DFT results

Within HSE06, a neutral As vacancy (site 1 of 2) in Y8SiAs4S3 [R-3m] (32-atom cell, from the pure elements) (remark: doubtful: it includes the strain energy of another functional's geometry) is found to have an E_form of 3.99 eV.

a (10-10)-oriented ZrNiAl-type RuScSi surface (film thickness 11.9 Å) was studied in r2SCAN, where its density of states N(E) averaged over approximately EF ± 0.2 eV equals 0.452 states/eV per atom.

a (10-11)-oriented omega-phase titanium surface (film thickness 11.4 Å) was studied in spline MEAM (force field), where its surface energy equals 1.60 J/m2. In experiments on Ti (phase not stated), the mean surface energy is 1.7 J/m² (high temperature, printed temperature unit doubtful).

a (11-20)-oriented rhombohedral MgCa4Te5 surface [R-3m, #166] (film thickness 4.4 Å) was studied in HSE06, where its computed E_gap equals 2.86 eV.

Within r2SCAN, the (11-20) surface of La2FePdO6 [R-3] (5.6 Å film) (remark: not the ground state) is found to have a conduction band minimum below the vacuum level of 4.99 eV.

Within r2SCAN, cobalt-site aluminum (8-fold site) in hexagonal Co5Si3 [P63/mcm, #193] (sublattice concentration 1/20) is found to have a lattice parameter a of 6.655 angstrom, a cell length c of 4.649 angstrom, an average distance from the dopant site to its 8 nearest neighbors of 2.454 angstrom and a ΔV_atom/V_atom of 1.934 %.

Neutral carbon at an interstitial site in orthorhombic Zn3Cu2 [Fdd2, #43] (supercell of 30 atoms) was studied in r2SCAN (remark: doubtful: the result may have an error that comes from the set-up or the analysis), where its maximum change in position of a host atom equals 0.951 angstrom.

triclinic Mo6Nb2Ti [P-1, #2] was studied in r2SCAN, where its ΔHf equals -0.10 eV per atom.

trigonal Al3Cu8Ru [P3m1, #156] was studied in MACE-MPA-0 (machine-learned potential), where its B0 equals 141 GPa.

Within HSE06, a (10-10)-oriented hexagonal MoHf5N6 surface [P-62m, #189] (film thickness 13.8 Å) is found to have a density of states N(E) averaged over approximately EF ± 0.2 eV of 0.285 states/eV per atom.

Within PBEsol, monoclinic Sn2CuAs3 [Cc, #9] is found to have a computed energy of the lowest unoccupied state relative to the highest occupied state of 0.000 eV.

Neutral antimony on the calcium site (9-fold site) in trigonal Mn2Cu2Ca3Sb4 [P-3m1, #164] (supercell of 33 atoms) was studied in HSE06, where its density of states N(E) averaged over approximately EF ± 0.4 eV equals 0.149 states/eV per atom, its near-EF spin polarization equals 15.36 %, its total spin magnetic moment of the cell equals 0.960 μ_B and its highest spin magnetic moment among all atomic sites equals 4.399 μ_B.

Within LDA, cadmium-site gallium in tetragonal ordered Cd0.25Hg0.5Zn0.25Te [P-4m2, #115] (sublattice concentration 1/4) is found to have a computed energy of the lowest unoccupied state relative to the highest occupied state of 0.000 eV.

Within r²SCAN+rVV10, lead-site silver in triclinic PbAuNaTe2 [P-1, #2] (sublattice concentration 1/6) is found to have a substitutional energy of 1.58 eV.

A neutral missing barium atom in rhombohedral IrBa3NaO6 [R-3c, #167] (44-atom supercell, referenced to the pure elements) was studied in vdW-DF2 (remark: doubtful: it includes the strain energy of another functional's geometry), where its E_form equals 6.11 eV.

Within r2SCAN, Al substituting for Ge in Ca2GeO4 [Fddd] (1 in 6) is found to have a lattice parameter a of 6.300 angstrom, a b of 10.12 angstrom, a cell length c of 12.22 angstrom, an average distance from the dopant site to its 4 nearest neighbors of 1.757 angstrom and a ΔV_atom/V_atom of -0.098 %.

trigonal Sn2Hf3S2Se8 [P-3m1, #164] was studied in LDA, where its computed energy of the lowest unoccupied state relative to the highest occupied state equals 0.095 eV.

Within r2SCAN, a (100)-oriented tetragonal Ga2PdIrSr surface [P4/nmm, #129] (film thickness 6.5 Å) is found to have a mean nearest-neighbour distance of 2.612 angstrom, a height difference between the highest and lowest nuclei in the film of 4.572 angstrom and a smallest interatomic separation of 2.444 angstrom.

Within PBEsol, a (11-20)-oriented hexagonal AlMoTiC surface [P63mc, #186] (film thickness 6.0 Å) is found to have a density of states N(E) averaged over approximately EF ± 0.2 eV of 0.670 states/eV per atom.

A neutral missing antimony atom (next to 1 Se and 5 Te) in triclinic Sb2SeTe2 [P-1, #2] (supercell of 30 atoms) was studied in HSE06+D3(BJ), where its computed largest gap near EF equals 0.487 eV and its computed energy of the lowest unoccupied state relative to the highest occupied state equals 0.000 eV. In experiments on undoped Sb2SeTe2 (alloy, R-3m), the band gap is 0.42 eV (98 K, FTIR).

Within r2SCAN, a (100)-oriented monoclinic HgLi2HF6 surface [C2/m, #12] (film thickness 8.4 Å) is found to have a height difference between the highest and lowest nuclei in the film of 7.239 angstrom and a smallest interatomic separation of 1.062 angstrom.

The (001) surface of Pt6Ni5P [Immm] (17.2 Å film) was studied in r2SCAN, where its mean nearest-neighbour distance equals 2.465 angstrom, its height difference between the highest and lowest nuclei in the film equals 15.73 angstrom and its smallest interatomic separation equals 2.237 angstrom.

Within r²SCAN+D3(BJ), a (010)-oriented monoclinic Ga2MgGeO6 surface [C2/c, #15] (film thickness 10.4 Å) is found to have a surface energy of 1.44 J/m2.

Within PBEsol, the (100) surface of BeAg2SnS4 [I-42m] (10.5 Å film) is found to have an E_vac − E_VBM of 5.36 eV.